Simulation summary

Formula	Space group	System	experiment	Theory	Result
NiIn3	P63/mmc	-	-	GGA-PBEsol	lattice constant a 8.565 Å; lattice constant c 2.900 Å; density 7.269 g/cm³; mean distance to the nearest neighbour 2.582 Å
KTaO2S	P4/mmm	at 20 GPa	-	GGA-PBE	lattice constant a 3.911 Å; lattice constant c 4.706 Å; density 6.553 g/cm³; mean distance to the nearest neighbour 2.197 Å; shortest distance from Ta to its first shell of neighbours 1.956 Å; longest distance from Ta to its first shell of neighbours 1.956 Å
MoFeB	Fmmm	+3% biaxial strain in the (001) plane	-	GGA-PBE	lattice constant a 4.678 Å; lattice constant b 7.714 Å; lattice constant c 7.493 Å; density 7.988 g/cm³; mean distance to the nearest neighbour 2.305 Å; shortest distance from Fe to its first shell of neighbours 2.320 Å
NaFeF3	Cmcm	(010) biaxial strain, ε = +0.5%	NaFeF3 (Cmcm): a = 3.138, b = 10.209, c = 7.459 Å (300 K, diffraction, on the paper's own axes)	GGA-PBE	lattice constant a 3.163 Å; lattice constant b 10.39 Å; lattice constant c 7.513 Å; density 3.656 g/cm³; mean distance to the nearest neighbour 2.144 Å; shortest distance from Na to its first shell of neighbours 2.333 Å